Benchmark for NaBa3Os2O9 (P63/mmc)

Volume
- calculated, r2SCAN meta-GGA: 14.35 Å³/atom
- measured: 14.35 Å³/atom (293 K, diffraction)